{"compound": "Zn2PdAg3Mg2", "space_group": "Fmmm", "method": "DFT-PBEsol", "B0 [GPa]": 100}
{"compound": "Sc4BiSbS2", "space_group": "C2/c", "method": "PET-OMAD-S (machine-learned potential)", "B0 [GPa]": 73}
{"compound": "Sc2Pt4SiGe", "space_group": "Amm2", "method": "hybrid DFT (HSE06)", "B0 [GPa]": 183}
{"compound": "ZnHg2Cd2Se5", "space_group": "I-4m2", "method": "PET-MAD-S 1.6 (machine-learned potential)", "B0 [GPa]": 49}
{"compound": "Na4Ag2ICl5", "space_group": "C2/m", "method": "DFT-PBEsol", "B0 [GPa]": 32}
{"compound": "Zn5Se2Te3", "space_group": "Imm2", "method": "Stillinger-Weber (force field)", "B0 [GPa]": 69}
{"compound": "SrSiO3", "space_group": "Pna21", "observed": "SrSiO3 (Pm-3m): bulk modulus 211 GPa (diamond-anvil cell P-V data)", "method": "DFT-PBEsol", "B0 [GPa]": 60}
{"compound": "Pb2CrReO6", "space_group": "Fm-3m", "method": "MACE-MPA-0 (machine-learned potential)", "B0 [GPa]": 134}
{"compound": "Al2NiW", "space_group": "Fm-3m", "method": "DFT-PBEsol", "B0 [GPa]": 174}
{"compound": "In4Na4AsP3", "space_group": "P1", "method": "DFT-PBEsol", "B0 [GPa]": 33}
{"compound": "HfPd3Co3Ge4", "space_group": "Pm", "method": "PET-OMat-S (machine-learned potential)", "B0 [GPa]": 154}
{"compound": "TiInAg3Se4", "space_group": "P-43m", "method": "DFT-PBEsol", "B0 [GPa]": 39}
{"compound": "Ag3Ti3Hf3HgMg2", "space_group": "Cmm2", "method": "DFT (r2SCAN)", "B0 [GPa]": 95}
{"compound": "MoNb4Ta4", "space_group": "I4/mmm", "method": "DFT-PBEsol", "B0 [GPa]": 203}
{"compound": "Hf3S5Te", "space_group": "P31m", "method": "PET-OMat-S+D3(BJ) (machine-learned potential)", "B0 [GPa]": 34}
{"compound": "Ga3Cu3Rh", "space_group": "P63/m", "method": "PET-MAD-S 1.6 (machine-learned potential)", "B0 [GPa]": 124}
{"compound": "Ga2In2PdSr", "space_group": "Cmc21", "method": "DFT-PBEsol", "B0 [GPa]": 59}
{"compound": "SnSrF6", "space_group": "Fm-3m", "method": "DFT-PBEsol", "B0 [GPa]": 51}
{"compound": "Zr6N2O", "space_group": "Pnnm", "method": "MACE-MPA-0 (machine-learned potential)", "B0 [GPa]": 164}
{"compound": "AgAuBaGe2", "space_group": "I-4m2", "method": "DFT-PBEsol", "B0 [GPa]": 72}
{"compound": "Sr5S4Se", "space_group": "C2/m", "method": "DFT-PBEsol", "B0 [GPa]": 51}
{"compound": "CsRbAg6Te3S", "space_group": "Cm", "method": "DFT (r2SCAN)", "B0 [GPa]": 13}
{"compound": "W6Mo", "space_group": "I4/mmm", "method": "SevenNet-l3i5 (machine-learned potential)", "B0 [GPa]": 314}
{"compound": "Al4RhNi", "space_group": "P4/mmm", "method": "DFT-PBEsol", "B0 [GPa]": 126}